Computed values

DFT-r2SCAN gives Li2O [I41/amd] a ρ_calc of 1.830 g/cm3, a mean NN distance of 1.878 Å, a lattice parameter a of 6.271 Å, a lattice parameter c of 2.758 Å and an average of the 2 shortest interatomic distances from the Li site of 1.878 Å. Measurements on Li2O (Fm-3m) find a density of 2 g/cm³ (293 K).
DFT (LDA) predicts that YGa2 [I41/amd] has a V/N of 19.7 Å³ per atom. In experiments on YGa2 (P6/mmm), the volume is 21.10 Å³/atom (diffraction).
DFT-HSE06 predicts that GdLu5N6 [C2/m] has a computed Eg of 0.58 eV.
DFT (LDA) gives a sheet of ZrO2 an ionization energy of 8.18 eV.
DFT-r2SCAN gives FeS [P-6m2] (at 6 GPa) (remark: not the ground state) a computed Eg of 0.00 eV. As measured, FeS (phase not stated) at ambient pressure has a band gap of 0.1 eV.
DD-r²SCANH predicts that 2H β-CuCNS (-3% uniaxial strain along [11-20]) has a computed smallest valence-to-conduction band gap at the same k-point of 4.191 eV. As measured, CuCNS (rhombohedral beta-CuCNS, R3m) has a smallest direct gap of 3.84 eV (film, UV-vis absorption).
DFT-r2SCAN gives Ca2LaIn9 [P4/mmm] a computed Eg of 0.00 eV.
DFT-r2SCAN predicts that Hf2CoNi3Si4 [Cm] (+2.25% shear strain between [001] and [010]) has a mean NN distance of 2.352 Å, a shortest bond length from Ni to its first coordination sphere of 2.225 Å and a longest Ni bond length in the first coordination shell of 2.256 Å.
DFT-r2SCAN predicts that TaW2Ge [Ama2] has an electronic DOS in a window of about ±0.2 eV centered on the Fermi energy of 0.388 states/eV per atom.
DFT-PBEsol predicts that SnGe2STe2 [Imm2] has a formation energy from the elements of -0.16 eV per atom.
PBE+U gives EuRuC2 [Cmcm] a lattice parameter a of 4.744 Å, a length of lattice vector b of 6.024 Å and a lattice parameter c of 8.632 Å.
PBEsol+SOC gives K2FeSe2O6 [R-3m] a maximum spin magnetic moment on a single atom of 3.559 μ_B and a largest absolute orbital contribution to an atom's magnetic moment of 0.079 μ_B.